DFT results

Experiment gives Si3N4 (P63/m) at ambient pressure a volume of 10.39 Å³/atom (150 K, diffraction). At the DFT-PBEsol level, β-Si₃N₄ [P6₃/m] (pressure: 9 GPa) shows an average volume per atom of 10 Å³ per atom. According to DFT-PBEsol, GeSi2O6 [C2] (-0.5% biaxial strain in the (001) plane) has an average volume per atom of 13 Å³ per atom. At the GFN1-xTB (tight binding) level, SnSi₃ [P3m1] (pressure: 2 GPa) shows an average volume per atom of 24 Å³ per atom. At the rigid-ion Morse (force field) level, Mg2SnGeO6 [R3] (-1.6% uniaxial strain along [1-100]) shows an average volume per atom of 11 Å³ per atom. According to DFT-PBE, NiW₄Zr₆Hf₃ [P6₃/mmc] has an average volume per atom of 20 Å³ per atom. At the DFT-PBE level, CuYKO₃ [Imm2] shows an average volume per atom of 14 Å³ per atom. In the lab, unstrained ScB12 (Fm-3m) shows a volume of 7.80 Å³/atom (diffraction). According to LAK, ScB12 [Fm-3m] (-1.5% biaxial strain in the (110) plane) has an average volume per atom of 8 Å³ per atom. At the Stillinger-Weber (force field) level, ZnHgSe₂ [P3m1] shows an average volume per atom of 25 Å³ per atom. At the DFT-PBEsol level, Sn₄Ge₃C [Pm] shows an average volume per atom of 25 Å³ per atom. In experiments on LiMgAuSn (F-43m), the volume is 16.89 Å³/atom (diffraction). At the DFT-PBEsol level, LiMgAuSn [F-43m] shows an average volume per atom of 18 Å³ per atom. At the DFT (LDA) level, Ge₂Sc₂Te₅ [P3̄m1] shows an average volume per atom of 27 Å³ per atom. At the MACE-MPA-0 (machine-learned potential) level, BaSnZr2O6 [P4/mmm] shows an average volume per atom of 15 Å³ per atom. According to DFT-PBE, Co₂GeSi [P2₁] (uniaxial strain ∥ [001]: -1.5%) has an average volume per atom of 12 Å³ per atom. Measurements on CdS (F-43m) find a volume of 24.81 Å³/atom (diffraction). At the DFT (LDA) level, rock-salt CdS [Fm-3m] shows an average volume per atom of 20 Å³ per atom. According to DFT-PBEsol, GaScO₃ [R3̄] (R3̄-ordered, unlike-pair fraction 25%) has an average volume per atom of 11 Å³ per atom. According to DFT-PBE, Pb₅Si₃C₄ [Pm] has an average volume per atom of 23 Å³ per atom.